Crystal  Space group  Case  lab value  Theory  Calculated energy band gap [eV]
CsGdHgSe3 (cesium gadolinium mercury selenide)  Cmcm, No. 63  -  band gap = 2.54 eV (orthorhombic, single crystal, (010) face)  HSE06  2.35
Li2ZnGe  F-43m  on the r2SCAN structure  -  CAM-B3LYP  2.56
α-GeSe  -  -  band gap = 1.1 eV (orthorhombic distorted rocksalt)  rev-vdW-DF2  0.64
marcasite-type OsP2  Pnnm  on the r2SCAN structure  optical gap = 1.2 eV (at 300 K, by optical reflectance, on a polycrystal)  r2SCANh  1.39
Cs3As (cesium arsenide)  P63cm, No. 185  at the r2SCAN+rVV10 geometry  -  mTASK  2.79
Rb2ZrF6  P-3m1  -  -  HSEsol  9.28
Fe2Ge3 (iron germanide)  P-4c2, No. 116  -  -  PBE  0.14
RbSc(SeO3)2  P63mc, No. 186  using the r²SCAN-relaxed structure  optical gap = 4.9 eV (298 K, UV-vis diffuse reflectance)  HSE06  5.92
pyrite-type SiP2  -  using the r²SCAN-relaxed structure  SiP2 (phase not stated): band gap = 2.0 eV  HSE06 with spin-orbit coupling  0.00
CsSbSe2  P21/c, No. 14  at the r2SCAN+rVV10 geometry  -  DD-RSH-CAM with spin-orbit coupling  2.32
hexagonal La2O2S  P-3m1  on the r2SCAN structure  -  G0W0@r2SCAN  4.68
La2S3 (lanthanum sulfide)  Pnma, No. 62  -  La2S3 (phase not stated): band gap = 2.8 eV  rev-vdW-DF2  0.95
blythite (Mn5Si3O12)  -  -  -  HSEsol  2.82
Cs2Hg6S7  P42nm  on the r2SCAN+rVV10 structure  band gap = 1.63 eV (single crystal, direct, undoped)  HSE06  1.53
zircon-type LuPO4  I41/amd, No. 141  -  optical gap = 8.6 eV (host exciton creation energy)  r2SCANh  7.87
Sr2CaWO6  P21/c  -  optical gap = 3.6 eV (at room temperature, from the onset of optical absorption)  r2SCAN+rVV10, corrected for spin-orbit coupling  3.55